Simulation summary

| Crystal | Symmetry | System | Functional | Remark | Volume [Å³/atom] | experiment |
|---|---|---|---|---|---|---|
| Zn3SeTe2 | I-4m2 | - | Stillinger-Weber (force field) | - | 26.5 | - |
| Ni2SnO4 | Fd-3m | - | HSE06 | not the ground state | 11.1 | - |
| Cu2AlGaSe2Te2 | C2 | - | HSEsol+SOC | - | 24.0 | - |
| Sr2CN2F2 | P-3m1 | +1% strain applied along the [1-100] axis | HISS | - | 16.8 | - |
| Au2NiSc3 | P4/mmm | - | r2SCAN | - | 18.1 | - |
| RuMo3 | Pm-3n | - | LAK | - | 15.9 | - |
| Pt3Ti2 | C2/m | - | EAM (force field) | - | 15.8 | - |
| GaMg | Pm-3m | - | HSE06 | - | 19.2 | GaMg (I41/a): volume 19.16 Å³/atom (diffraction) |
| VB2 | R-3m | - | BEEF-vdW | - | 8.4 | VB2 (P6/mmm): volume 7.93 Å³/atom (295 K, diffraction) |
| TaIr2Cu | I4/mmm | -0.8% biaxial strain in the (001) plane | BLYP | - | 15.5 | - |
| HgZn3STe3 | R3m | - | r2SCAN+rVV10 | - | 27.4 | - |
| CaHOF | R3m | - | HSE06 | - | 13.9 | - |
| Co5Al3 | Im-3m | - | EAM (force field) | - | 12.5 | - |
| AgNaF2 | P21/m | -1% strain applied along the [100] axis | r2SCAN+D3(BJ) | - | 13.0 | - |
| InAu2 | I4/mmm | - | r2SCAN | - | 19.4 | - |
| CdCa4Ba | P4/mmm | - | PBEsol | - | 38.6 | - |
| SnSi3 | Pmn21 | - | PET-OMat-S (machine-learned potential) | - | 23.8 | - |
| Au2YMg | Fm-3m | - | r2SCAN | - | 20.5 | - |
| CoNbO3 | R-3 | - | SOGGA | - | 10.4 | - |
| SnPb5C4Ge2 | P1 | - | HSE06 | - | 21.6 | - |
| Al2BaO4 | Ama2 | biaxially strained by +2% in the (001) plane | rigid-ion Morse (force field) | - | 14.8 | unstrained Al2BaO4 (P6322): volume 14.88 Å³/atom (diffraction) |
| ordered Mg0.8Cd0.2Se | R3m | - | PBEsol+D4 | - | 26.1 | - |
| SnNiO3 | R-3 | -0.75% strain applied along the [11-20] axis | rigid-ion Morse (force field) | - | 11.2 | - |
| LiNbS3 | R3c | - | PBEsol | - | 18.7 | - |
| AlGaPSb | P3m1 | - | r2SCAN | - | 24.5 | - |
| CaGa2SiN4 | I-42m | at 3 GPa | r2SCAN | - | 11.4 | - |
| Pt2FeSc | C2/m | - | PET-OMat-S (machine-learned potential) | - | 15.4 | - |
| AgK2Sb | Cmcm | -1.5% strain applied along the [100] axis | WC | - | 32.7 | unstrained AgK2Sb (C2221): volume 33.97 Å³/atom (diffraction) |
| TiB | Cmcm | - | PET-OMAD-S (machine-learned potential) | - | 10.4 | TiB (Pnma): volume 10.67 Å³/atom (diffraction) |
| AuLiCs2F6 | I4/mmm | - | PBEsol | - | 17.4 | - |
| Rh2FeZr3 | P4/mmm | - | PBEsol | - | 16.6 | - |
| SnFeF6 | R-3 | - | r2SCAN+rVV10 | - | 13.0 | volume 14.09 Å³/atom (diffraction) |